Computed values

| Compound | Symmetry | System | Method | Formation energy [eV atom⁻¹] | experiment |
|---|---|---|---|---|---|
| Cs2Pd4In3 | P-3m1 | - | r²SCAN+rVV10 | -0.38 | - |
| BaLaGe | Pnma | - | DFT (r2SCAN) | -0.67 | - |
| Lu2ScO3Cl3 | C2/m | - | BEEF-vdW | -3.09 | - |
| VGa4 | Im-3m | - | DFT (r2SCAN) | -0.10 | - |
| Mg3NiPd2 | Cmmm | - | DFT (r2SCAN) | -0.50 | - |
| YMgNi4 | F-43m | - | DFT (r2SCAN) | -0.34 | - |
| ErZrRu2 | P4/mmm | - | DFT (PBEsol) | -0.53 | - |
| thorium nitride iodide | R-3m | - | HSE06+D3 | -1.89 | - |
| TmRh3B2 | P6/mmm | - | DFT (r2SCAN) | -0.79 | - |
| Ba3MgAl8 | Pmm2 | - | DFT (r2SCAN) | -0.21 | - |
| LuNi3Ru3P4 | Pm | - | DFT (PBEsol) | -0.83 | - |
| sodium orthonitrate | R3c | - | DFT (PBEsol) | -1.09 | - |
| NdNi2As2 | P4/nmm | - | DFT (r2SCAN) | -0.90 | - |
| rock salt calcium sulfide | - | - | DFT (r2SCAN) | -2.47 | formation enthalpy = -480 kJ/mol (298 K) |
| CsAcBe4N4 | P4/nbm | - | r²SCAN+rVV10 | -1.15 | - |
| CsCl-type YZn | - | - | r²SCAN+rVV10 | -0.38 | formation enthalpy = -89.7 kJ/mol (give or take 0.023, extrapolated from higher temperatures, at 298 K, from the vapour pressure of zinc) |
| ThTcRuP2 | Pnma | - | DFT (r2SCAN) | -1.00 | - |
| Bi2MgO6 | P42/mnm | - | DFT (r2SCAN) | -1.39 | - |
| cadmium iodate | Fdd2 | - | r²SCAN+rVV10 | -0.60 | - |
| YHf4Bi | Cmcm | - | DFT (r2SCAN) | -0.31 | - |
| LaPtAgSn2 | P4/nmm | - | DFT (PBEsol) | -0.74 | - |
| BaTh2Au3Si3 | P-6m2 | - | DFT (PBE) | -0.74 | - |
| Ra2SiS4 | P2_1/m | - | DFT (r2SCAN) | -1.84 | - |
| AuAlI4 | I-4 | - | r²SCAN+rVV10 | -0.47 | - |
| KThPt2 | Pmmn | - | r²SCAN+rVV10 | -0.78 | - |
| scheelite-type calcium molybdate | - | - | DFT (r2SCAN) | -2.75 | formation enthalpy = -1541.4 kJ/mol (single crystal, 298 K) |
| strontium lutetium oxide | Pnma | - | DFT (r2SCAN) | -3.63 | - |
| Zr5Ni2 | Cmmm | no spin | DFT (r2SCAN) | -0.18 | - |
| rhombohedral lanthanum aluminate | R-3c | - | DFT (r2SCAN) | -3.62 | formation enthalpy = -1801.6 kJ/mol (perovskite, 298 K) |
| LaRhSi | P4/nmm | - | DFT (r2SCAN) | -1.00 | - |
| alpha-titanium | P6_3/mmc | - | DFT (r2SCAN) | 0.02 | - |
| BaZrPt2 | Pmmn | - | r²SCAN+rVV10 | -0.85 | - |